Calculated properties

[LDA] NbMo3 (space group Cmmm): volume = 15.6 Å^3/atom
[PBEsol+D3] Cd2MgS3 (space group I-4m2): volume = 23.4 Å^3/atom
[GGA-PBEsol] CoNiAl2 (space group P4/mmm): volume = 11.5 Å^3/atom
[MACE-MPA-0 (machine-learned potential)] NaNSiO (space group R3m): volume = 17.6 Å^3/atom
[PET-MAD-S 1.6+D3(BJ) (machine-learned potential)] hexagonal lithium peroxide, at p = 4.5 GPa: volume = 7.3 Å^3/atom [measured: LiO (P63/mmc) at ambient pressure: volume 8.37 Å³/atom (diffraction)]
[GGA-PBEsol] indium phosphide: volume = 25.3 Å^3/atom [measured: volume 25.41 Å³/atom (diffraction)]
[GGA-PBE] hexagonal close-packed yttrium: volume = 32.8 Å^3/atom [measured: volume 33.01 Å³/atom (diffraction)]
[LAK] ceria (CeO2) (space group Fm-3m), -2% uniaxial strain along [111]: volume = 13.8 Å^3/atom [measured: unstrained CeO2 (Fm-3m): volume 13.20 Å³/atom (diffraction)]
[GGA-PBEsol] VNbCN (space group P3m1): volume = 9.6 Å^3/atom
[GGA-PBEsol] CdCN2 (space group R-3m), at 10 GPa: volume = 12.0 Å^3/atom [measured: CdCN2 (R-3m) at ambient pressure: volume 13.10 Å³/atom (diffraction)]
[rev-vdW-DF2] ordered MgS0.5Te0.5 (space group P-4m2): volume = 27.8 Å^3/atom
[GGA-PBEsol] rock salt calcium telluride, at p = 1 GPa: volume = 30.4 Å^3/atom [measured: CaTe (Fm-3m) at ambient pressure: volume 31.93 Å³/atom (diffraction)]
[LDA] rock salt lithium chloride: volume = 15.5 Å^3/atom [measured: volume 17.00 Å³/atom (diffraction)]
[LDA] zirconia (space group P42/nmc), +3% [110] uniaxial strain: volume = 11.1 Å^3/atom [measured: unstrained ZrO2 (P42/nmc): volume 11.13 Å³/atom (diffraction)]
[LDA] rorisite (CaFCl) (space group P4/nmm), at p = 4 GPa: volume = 15.3 Å^3/atom [measured: CaFCl (P4/nmm) at ambient pressure: volume 17.23 Å³/atom (diffraction)]
[r²SCAN] vacancy-ordered double perovskite rubidium hexachlorostannate: volume = 29.1 Å^3/atom [measured: volume 28.94 Å³/atom (diffraction)]